DFT results

With HISS, we obtain for Ba2IrO4 [P4/mmm] (remark: not the ground state) a calculated width of the largest electronic gap close to E$_{F}$ of 2.516 eV, a calculated energy separation between the highest filled and lowest empty states of 2.516 eV and a maximum spin magnetic moment on a single atom of 1.506 μB. Measurements on Ba2IrO4 (I4/mmm) find a band gap of 0.11 eV (film, 295 K, optical absorption edge) and an ordered moment of 0.34 μB (for Ir, muon spin rotation). With LDA, we obtain for a neutral Pd interstitial in Pt4PdS8 [R-3m] (26-atom cell, from the pure elements) (remark: doubtful: it includes the strain energy of another functional's geometry) a formation energy of -0.23 eV. Calculations on a (100)-oriented SnTe$_{5}$ surface [No. 10] (film thickness 5.5 Å) with r2SCAN yield an E$_{surf}$ of 0.21 J m-2. With PBEsol, we obtain for rhenium replacing manganese ($\mathrm{Re_{Mn}}$) (next to 6 Mn, 6 V and 2 W) in V$_{3}$WMn$_{4}$ [No. 47] (site fraction 1/16) a density of states within about 0.4 eV of the Fermi energy of 0.782 states/eV per atom. With HSE06, we obtain for Sb substituting for Ge in Sc4Ge2O [I4/mmm] (1 in 10) an energy of substitution of -0.25 eV. Calculations on V3Ag2SbS6 [P-62m] with optB88-vdW yield a density of states within about 0.4 eV of the Fermi energy of 0.569 states/eV per atom. Calculations on Y substituting for Ba in BaSr3O4 [Cmmm] (1 in 4) with r2SCAN yield an a of 7.357 Å, a lattice parameter b of 10.41 Å, a unit-cell parameter c of 3.687 Å, an average bond length at the dopant site (6 nearest neighbors) of 2.368 Å and a relative change in volume per atom of -3.011 %. With r2SCAN, we obtain for antimony replacing tin ($\mathrm{Sb_{Sn}}$) in La$_{9}$AlSn$_{2}$ [No. 123] (site fraction 1/4) a density of states within about 0.4 eV of the Fermi energy of 1.158 states/eV per atom. Calculations on Re substituting for Co in B2 CoGa [Pm-3m] (1 in 16) with r2SCAN yield an a of 2.861 Å, an average bond length at the dopant site (8 nearest neighbors) of 2.526 Å and a relative change in volume per atom of 1.891 %. Calculations on zirconium replacing niobium ($\mathrm{Zr_{Nb}}$) in NbVF$_{6}$ [No. 225] (site fraction 1/4) with LDA (remark: not the ground state) yield an energy of substitution of -3.66 eV. Calculations on PtNb$_{2}$Se$_{6}$ [No. 12] with r2SCAN+D3(BJ) yield a density of states within about 0.4 eV of the Fermi energy of 0.181 states/eV per atom. With LDA, we obtain for HfPt2Au [P4/mmm] a density of states within about 0.2 eV of the Fermi energy of 0.275 states/eV per atom and an average electron speed at the Fermi level of 7.240 10⁵ m/s. With r2SCAN+D3(BJ)-ATM, we obtain for Mo$_{3}$VS$_{6}$Se$_{2}$ [No. 44] (remark: doubtful) a density of states within about 0.4 eV of the Fermi energy of 0.288 states/eV per atom. Calculations on Ti$_{4}$Rh$_{8}$NiPd$_{3}$ [No. 139] with BEEF-vdW (remark: doubtful: it includes the strain energy of another functional's geometry) yield a formation energy from the elements of -0.56 eV atom⁻¹. Calculations on rubidium hexachlorotellurate [No. 87] with HSE06 yield a calculated minimum direct energy gap of 3.709 eV. With r2SCAN, we obtain for a (110)-oriented YZn$_{4}$Ga$_{2}$ surface [No. 65] (film thickness 7.7 Å) a density of states within about 0.2 eV of the Fermi energy of 0.336 states/eV per atom. Calculations on silver replacing gold ($\mathrm{Ag_{Au}}$) in Sr$_{2}$AuGe$_{3}$ [No. 69] (site fraction 1/4) with r2SCAN yield an a of 8.663 Å, a lattice parameter b of 9.286 Å, a unit-cell parameter c of 14.96 Å, an average bond length at the dopant site (3 nearest neighbors) of 2.529 Å and a relative change in volume per atom of 0.173 %. With MS-B86bl, we obtain for the (11-20) surface of PtPdSi4 [R-3m] (8.2 Å film) (remark: doubtful: it includes the strain energy of another functional's geometry) an E$_{surf}$ of 0.89 J m-2. With PBEsol, we obtain for CaAlAsO [No. 186] a bulk modulus K of 72 GPa. Calculations on a (11$\bar{2}$0)-oriented BaPdP surface [No. 194] (film thickness 8.3 Å) with r2SCAN yield a mean nearest-neighbour distance of 2.647 Å, a z$_{max}$ − z$_{min}$ of the slab's atomic positions of 6.531 Å and a separation of the closest pair of atoms of 2.333 Å. With BEEF-vdW, we obtain for gamma′-trinickel aluminide a density of states within about 0.4 eV of the Fermi energy of 0.943 states/eV per atom, an electron spin polarization in an energy window around E$_{F}$ of -29.94 % and a maximum spin magnetic moment on a single atom of 0.259 μB. Experiment gives it an ordered moment of 0.075 μB (cubic Cu3Au type (L1_2), for Ni, magnetisation). Calculations on a (10$\bar{1}$0)-oriented TiTaAl surface [No. 194] (film thickness 3.9 Å) with LDA (remark: doubtful: it includes the strain energy of another functional's geometry) yield an E$_{surf}$ of 2.75 J m-2. With MACE-MPA-0 (machine-learned potential), we obtain for K$_{2}$MnGeF$_{6}$ [No. 148] a cell volume per atom of 16.6 Å³ per atom. Calculations on vanadium replacing molybdenum (site 6 of 7) in Ti$_{3}$Mo$_{13}$ [No. 38] (site fraction 1/26) with vdW-DF3-opt2 (remark: doubtful: it includes the strain energy of another functional's geometry) yield an energy of substitution of -0.01 eV. With r2SCAN+SOC, we obtain for lanthanum replacing barium ($\mathrm{La_{Ba}}$) in BaZn$_{2}$ [No. 74] (site fraction 1/8) (remark: doubtful: it includes the strain energy of another functional's geometry) an energy of substitution of -0.38 eV. With SOGGA, we obtain for a neutral vacancy on the yttrium sublattice ($\mathrm{V_{Y}}$) (next to 3 Sb and 3 Te) in Y$_{8}$Sb$_{3}$PTe$_{4}$ [No. 166] (32-atom supercell, referenced to the pure elements) (remark: doubtful: it includes the strain energy of another functional's geometry) a formation energy of 2.39 eV. Calculations on WSTe [No. 160] with r2SCAN+rVV10+SOC yield an electron effective mass m* of 0.59 m0. With r2SCAN, we obtain for ZrCuGaSe3 [Cmcm] a cell volume per atom of 22.1 Å³ per atom. With LDA, we obtain for manganese replacing aluminum ($\mathrm{Mn_{Al}}$) in Ti$_{2}$AlC MAX phase (25% Mn doping) a density of states within about 0.4 eV of the Fermi energy of 0.537 states/eV per atom, an electron spin polarization in an energy window around E$_{F}$ of -0.73 %, a net spin magnetic moment per cell of 2.8 μB and a maximum spin magnetic moment on a single atom of 3.010 μB. With r2SCAN, we obtain for W$_{2}$NbGe$_{2}$Si$_{4}$ [No. 42] a cell volume per atom of 14.3 Å³ per atom. With optB88-vdW, we obtain for a (110) film of Au4Si (about 8 Å thick, with Cd for the outermost Au) a density of states within about 0.2 eV of the Fermi energy of 0.421 states/eV per atom. With SOGGA, we obtain for cadmium replacing indium ($\mathrm{Cd_{In}}$) (next to 2 As and 2 Sb) in ordered In$_{0.75}$Ga$_{0.25}$As$_{0.75}$Sb$_{0.25}$ [No. 6] (site fraction 1/12) a calculated energy separation between the highest filled and lowest empty states of 0.000 eV.